DFT results

Measurements on MgSiO3 (Pnma) find a volume of 8.14 Å³/atom (298 K, diffraction).
Q: What does rigid-ion Morse (force field) give for MgSiO3 (magnesium metasilicate) (Pnma)?
A: The volume per atom is 8.7 Å³ per atom.

Task: estimate the r2SCAN result for In1 La4 Si4 Sn1 (P4/m) (at 4.5 gigapascals).
Answer: volume per atom 24.0 Å³ per atom

Task: estimate the LDA result for Cl5 Na3 Zn1 (I4/mcm) (remark: doubtful: it includes the strain energy of another functional's geometry).
Answer: enthalpy of formation -1.77 eV per atom

Q: What does LDA give for HfZrGe2O8 (P2)?
A: The direction-averaged hole mass m_h (harmonic mean) is 1.616 m0.